M'-GdTaO4 by PBEsol+U => net moment 1.17 μB/atom; vs expt.: GdTaO4 (C2/c): saturation moment per atom 1.147 μB (powder, saturating magnetisation at 2 K and 9 T)